DFT results

Formula; System; Method; Remark; Top optical phonon [cm-1]; expt.
rock salt ScN; +4.5% biaxial strain in the (001) plane, other dimensions held; PBE; without LO-TO splitting; 284; ScN (Fm-3m): highest zone-centre phonon 340.7 cm⁻¹ (film, spectroscopic ellipsometry)